Computed values

## rhombohedral CdMnSeTe [R3m]
PBEsol results
remark: not the ground state
hole effective mass mh* harmonically averaged over directions: 0.120 mₑ
maximum spin magnetic moment on a single atom: 4.239 μ_B

## PbSn4S5 [I4/mmm]
optB88-vdW results
lowest Γ-point phonon frequency excluding acoustic modes (imaginary reported as negative): -75.40 cm⁻¹

## hexagonal CsZrCl₃ [P6₃/mmc]
PW91 results
mean density of states in a window of roughly ±0.2 eV centred on EF: 0.452 states/eV per atom

## monoclinic Ti₃PdSi₄ [Pm], +1% biaxial strain in the (001) plane
r²SCAN results
a: 4.989 Å
cell parameter along the b axis: 3.705 Å
unit cell dimension c: 6.453 Å
density: 5.044 g cm⁻³
⟨dNN⟩: 2.482 Å
minimum distance from Pd to its nearest neighbors: 2.504 Å

## tetragonal ordered In₀.₇₅Ga₀.₂₅P [P4̄m2], +0.8% biaxial strain in the (001) plane
PBE results
strain energy: 0.889 meV per atom
average in-plane stress (σxx + σyy)/2 (tensile > 0): 0.724 GPa

## orthorhombic Gd₂Ni₃In₉ [Cmcm]
PBE+U results
maximum spin magnetic moment on a single atom: 6.990 μ_B

## hexagonal Zr₂Fe₃Ge [P6₃/mmc]
WC results
mean density of states in a window of roughly ±0.4 eV centred on EF: 0.668 states/eV per atom
spin polarisation near the Fermi level: -8.41 %
maximum spin magnetic moment on a single atom: 1.679 μ_B

## trigonal ordered MgS₀.₅Te₀.₅ [P3m1], +2.4% biaxial strain in the (11-20) plane
PBE results
perpendicular strain ε⊥ along the (112̄0) normal: -2.055 %

## TiTaNbN3 [Imm2], +1% uniaxial strain along [010], other dimensions held
PBE results
mean density of states in a window of roughly ±0.2 eV centred on EF: 0.431 states/eV per atom
strain energy: 1.836 meV per atom
uniaxial stress σ (positive in tension): 6.364 GPa

## BSb, sheet
PET-MAD-S 1.6 (machine-learned potential) results
mean in-plane stiffness (2D Young's modulus): 92.83 N/m

## hexagonal Lu₂Si₃O₉ [P6₃/mcm]
LDA results
density: 5.460 g cm⁻³
⟨dNN⟩: 1.709 Å
a: 6.326 Å
unit cell dimension c: 10.15 Å
mean distance d_avg of the 6 nearest atoms from the Lu site: 2.241 Å

## hexagonal ScIn₂P₂As [P6̄m2]
r²SCAN+rVV10 results
mean density of states in a window of roughly ±0.2 eV centred on EF: 0.093 states/eV per atom

## rhombohedral Bi₂RuFeO₆ [R3]
PET-OMat-S (machine-learned potential) results
bulk elastic modulus: 104 GPa

## trigonal sulphur [P3₁21]
PBE+D3 results
volume per atom: 25.9 Å^3/atom
experiment: S (Fddd): volume = 25.78 Å³/atom (diffraction)

## monoclinic K₂TaNbO₆ [Pm]
r²SCAN+D3(BJ)-ATM results
E_f: -2.88 eV per atom

## HfTiSe2Te2, sheet, +1% uniaxial strain along a shortest lattice vector
PBE results
strain energy: 0.320 meV per atom
uniaxial membrane stress (negative in compression): 0.455 N/m

## tetragonal PtFe₅ [P4/mmm]
PBE results
density: 10.48 g cm⁻³
⟨dNN⟩: 2.502 Å
a: 2.902 Å
unit cell dimension c: 8.922 Å
mean distance d_avg of the 12 nearest atoms from the Fe site: 2.633 Å

## trigonal CaCdZnS₃ [P3m1], +2% biaxial strain in the (0001) plane, other dimensions held
HSE06 results
theoretical bandgap: 2.33 eV

## orthorhombic titanium monosilicide [Cmmm], +4.5% biaxial strain in the (001) plane, other dimensions held
PET-OMat-S (machine-learned potential) results
remark: without LO-TO splitting
maximum zone-center phonon frequency (no LO-TO splitting): 320 cm⁻¹

## orthorhombic Na₃AgS₂ [Ibam]
PBEsol results
lowest Γ-point phonon frequency excluding acoustic modes (imaginary reported as negative): 21.50 cm⁻¹
mean clamped-ion dielectric constant: 4.179
orientationally averaged refractive index in the long-wavelength limit: 2.044

## tetragonal bismuth tetroxide [P4₂/mnm], +3.6% uniaxial strain along [001], other dimensions held
r²SCAN results
⟨dNN⟩: 2.242 Å
minimum distance from Bi to its nearest neighbors: 2.242 Å
longest Bi–X distance (X = first-shell neighbor): 2.290 Å

## ζ′-Ag₂Ga
PBE results
E_f: -0.05 eV per atom

## WPt [P4/mmm]
LDA results
E_f: -0.22 eV per atom

## tetragonal ordered Ta₀.₅Nb₀.₅Ru [P4/mmm]
PET-OMAD-S (machine-learned potential) results
remark: without LO-TO splitting
maximum zone-center phonon frequency (no LO-TO splitting): 215 cm⁻¹